Simulation summary

At the r²SCAN+U+rVV10 level, Ga2MnBr6Cl2 (space group C2/m, monoclinic) shows a n(Mn 3d) per atom summed over filled states of 5.2, an occupied Mn 3d band center relative to the valence band maximum of -3.10 eV, a n(Ga 4s) per atom summed over filled states of 0.9, an occupied Ga 4s band center relative to the valence band maximum of -7.58 eV, a n(Ga 4p) per atom summed over filled states of 1.6 and a n(Br 4p) per atom summed over filled states of 5.3.

At the HSE06 level, CuCaBa3Si6O17 (space group Ama2, orthorhombic) shows a size of the largest magnetic moment inside any copper atomic sphere of 0.76 μ_B.

According to r²SCAN+rVV10, C6H6N10O8 (space group P-1) has a mean atomic volume of 9.7 Å3/atom. Experimentally, it has a volume of 10.20 Å³/atom (153 K, diffraction).

At the r²SCAN+SOC level, LaZn3As3 (space group P63/mmc) shows a SOC-induced valence-band spin splitting of 0.00 meV, a valence-band spin-splitting coefficient α of 0.00 eV Å, a conduction-band spin splitting of 0.00 meV and a spin-splitting coefficient α for conduction electrons of 0.00 eV Å.